Computed values

LaAuO (space group P213) by r2SCAN+rVV10 => formation energy -2.2 eV atom⁻¹
LiNiO2 (space group C2) by r2SCAN+U+rVV10 => formation energy -1.5 eV atom⁻¹; vs expt.: LiNiO2 (R-3m): formation enthalpy = -593.2 kJ/mol (powder, 298 K, high-temperature oxide melt drop solution calorimetry)
monoclinic PdCl2 (space group C2/c) by optB86b-vdW => formation energy -0.6 eV atom⁻¹; vs expt.: PdCl2 (phase not stated): formation enthalpy = -0.6865 eV/atom (298 K)
BaS·8H2O (space group Amm2) by DFT (r2SCAN) => formation energy -1.1 eV atom⁻¹
O3-NaTiS2 (space group R-3m) by DFT (r2SCAN) => formation energy -1.6 eV atom⁻¹
orthorhombic Ba2CaAs2 (space group Ibam) by DFT (PBE) => formation energy -1.1 eV atom⁻¹
monoclinic LiCu5Si2 (space group P2_1/m) by DFT (r2SCAN) => formation energy -0.1 eV atom⁻¹
tetragonal NaVH4 (space group P4mm) by DFT (r2SCAN) => formation energy -0.2 eV atom⁻¹